{"formula": "InGaP2", "sg": "P3m1", "case": "+5.4% shear strain between [1-100] and [11-20]", "experiment": "unstrained InGaP2 (alloy, F-43m): highest zone-centre phonon = 372 cm⁻¹ (infrared transmission)", "xc": "GFN1-xTB (tight binding)", "remark": "without LO-TO splitting", "highest zone-center phonon [cm-1]": 343}
{"formula": "LiBr", "case": "sheet", "xc": "LAK", "remark": "doubtful; without LO-TO splitting", "highest zone-center phonon [cm-1]": 648}
{"formula": "Cu2ZnZrS4", "sg": "I-42m, no. 121", "xc": "PET-OMAD-S (machine-learned potential)", "remark": "without LO-TO splitting", "highest zone-center phonon [cm-1]": 372}
{"formula": "NiHg", "sg": "Pm-3m, no. 221", "xc": "SCAN", "remark": "without LO-TO splitting", "highest zone-center phonon [cm-1]": 177}
{"formula": "MgPbS2", "sg": "P4/mmm, no. 123", "xc": "DFT-LDA", "remark": "without LO-TO splitting", "highest zone-center phonon [cm-1]": 224}
{"formula": "SnSi5C6", "sg": "Pm, no. 6", "xc": "MACE-MPA-0 (machine-learned potential)", "remark": "without LO-TO splitting", "highest zone-center phonon [cm-1]": 837}
{"formula": "SrTiO3", "sg": "R3m", "experiment": "SrTiO3 (cubic perovskite, Pm-3m): highest zone-centre phonon = 544 cm⁻¹ (single crystal, 300 K, infrared ellipsometry)", "xc": "MACE-MPA-0 (machine-learned potential)", "remark": "without LO-TO splitting", "highest zone-center phonon [cm-1]": 546}
{"formula": "ordered InP0.2As0.8", "sg": "R3m, no. 160", "xc": "PBE+D3(BJ)", "remark": "without LO-TO splitting", "highest zone-center phonon [cm-1]": 312}
{"formula": "Y2InN3", "sg": "I4/mmm", "xc": "GGA-PBEsol", "remark": "without LO-TO splitting", "highest zone-center phonon [cm-1]": 561}
{"formula": "rock-salt HfC", "sg": "Fm-3m, no. 225", "case": "ε_biax = +0.5% in the (001) plane", "xc": "GGA-PBEsol", "remark": "without LO-TO splitting", "highest zone-center phonon [cm-1]": 458}
{"formula": "ordered Cd0.5Zn0.5Te", "sg": "P-3m1, no. 164", "xc": "rev-vdW-DF2", "remark": "without LO-TO splitting", "highest zone-center phonon [cm-1]": 165}
{"formula": "GaAl2AsSb2", "sg": "Imm2, no. 44", "case": "external pressure of 1.5 GPa", "xc": "MACE-MPA-0 (machine-learned potential)", "remark": "without LO-TO splitting", "highest zone-center phonon [cm-1]": 330}
{"formula": "FeCo3PtNi3", "sg": "P-4m2, no. 115", "xc": "MACE-MPA-0 (machine-learned potential)", "remark": "without LO-TO splitting", "highest zone-center phonon [cm-1]": 240}
{"formula": "Hf2Zr2CN3", "sg": "Imm2", "xc": "PET-OMAD-S (machine-learned potential)", "remark": "without LO-TO splitting", "highest zone-center phonon [cm-1]": 602}
{"formula": "β-Sn", "sg": "I41/amd", "case": "-2.4% uniaxial strain along [110]", "experiment": "unstrained Sn (beta-Sn, body-centred tetragonal, I41/amd): highest zone-centre phonon = 125.1 cm⁻¹ (300 K, Raman scattering)", "xc": "GGA-PBEsol", "remark": "without LO-TO splitting", "highest zone-center phonon [cm-1]": 137}
{"formula": "Y4SbO4Cl", "sg": "P2/m, no. 10", "xc": "MACE-MPA-0 (machine-learned potential)", "remark": "without LO-TO splitting", "highest zone-center phonon [cm-1]": 413}
{"formula": "AgCu2Ga", "sg": "F-43m", "case": "on the lattice of AgCu2Al", "xc": "GGA-PBEsol", "remark": "without LO-TO splitting", "highest zone-center phonon [cm-1]": 194}
{"formula": "ordered Mg0.75Cd0.25F2", "sg": "Pmmm, no. 47", "xc": "GGA-PBEsol", "remark": "without LO-TO splitting", "highest zone-center phonon [cm-1]": 566}
{"formula": "Mg4SnGe", "sg": "P4/mmm", "xc": "SevenNet-l3i5 (machine-learned potential)", "remark": "without LO-TO splitting", "highest zone-center phonon [cm-1]": 219}
{"formula": "Bi2CoFeO6", "sg": "R3, no. 146", "xc": "MACE-MPA-0 (machine-learned potential)", "remark": "without LO-TO splitting", "highest zone-center phonon [cm-1]": 418}
{"formula": "PbSn", "sg": "R-3m, no. 166", "case": "ε_biax = -1.5% in the (10-10) plane", "xc": "GGA-PBE", "remark": "without LO-TO splitting", "highest zone-center phonon [cm-1]": 81}
{"formula": "RuCo2NiSi8", "sg": "Cmmm, no. 65", "xc": "GFN1-xTB (tight binding)", "remark": "doubtful: it relaxed to a cell whose proportions differ from the given one's by over 8%; without LO-TO splitting", "highest zone-center phonon [cm-1]": 393}
{"formula": "MoAg", "sg": "Cmmm, no. 65", "case": "shear strain of +1.5% between the [010] and [100] directions", "xc": "PET-MAD-S 1.6 (machine-learned potential)", "remark": "without LO-TO splitting", "highest zone-center phonon [cm-1]": 183}
{"formula": "ordered In0.5Al0.5N", "sg": "P3m1, no. 156", "xc": "MACE-MPA-0 (machine-learned potential)", "remark": "without LO-TO splitting", "highest zone-center phonon [cm-1]": 706}
{"formula": "ScPb2TaO6", "sg": "Amm2, no. 38", "case": "+1% [001] uniaxial strain", "experiment": "unstrained ScPb2TaO6 (Fm-3m): highest zone-centre phonon = 823 cm⁻¹ (single crystal, Raman scattering)", "xc": "MACE-MPA-0 (machine-learned potential)", "remark": "without LO-TO splitting", "highest zone-center phonon [cm-1]": 713}
{"formula": "Hf3Zr3TiN7", "sg": "I4mm, no. 107", "xc": "PET-MAD-S 1.6 (machine-learned potential)", "remark": "without LO-TO splitting", "highest zone-center phonon [cm-1]": 594}
{"formula": "K5AgS3", "sg": "P-62m, no. 189", "case": "ε_biax = -1.5% in the (0001) plane", "xc": "GGA-PBEsol", "remark": "without LO-TO splitting", "highest zone-center phonon [cm-1]": 270}
{"formula": "anatase HfO2", "experiment": "HfO2 (monoclinic, P21/c): highest zone-centre phonon = 774 cm⁻¹ (highest Raman-active mode, Raman spectroscopy)", "xc": "GGA-PBEsol", "remark": "without LO-TO splitting", "highest zone-center phonon [cm-1]": 656}
{"formula": "TiSiO4", "sg": "Cmmm, no. 65", "xc": "MACE-MPA-0 (machine-learned potential)", "remark": "without LO-TO splitting", "highest zone-center phonon [cm-1]": 833}
{"formula": "Sr2ZrSnO6", "sg": "Fm-3m", "case": "on the lattice of Ba2ZrSnO6", "xc": "GGA-PBEsol", "remark": "without LO-TO splitting", "highest zone-center phonon [cm-1]": 778}
{"formula": "beta-InSe", "sg": "P63/mmc", "case": "at 0.5 GPa", "experiment": "InSe (P63/mmc) at ambient pressure: highest zone-centre phonon = 227 cm⁻¹ (micro-Raman at room temperature)", "xc": "PBE+D4", "remark": "without LO-TO splitting", "highest zone-center phonon [cm-1]": 229}
{"formula": "ordered Ga0.5Al0.5P", "sg": "P-4m2, no. 115", "case": "+1.6% [100] uniaxial strain", "xc": "GGA-PBE", "remark": "without LO-TO splitting", "highest zone-center phonon [cm-1]": 423}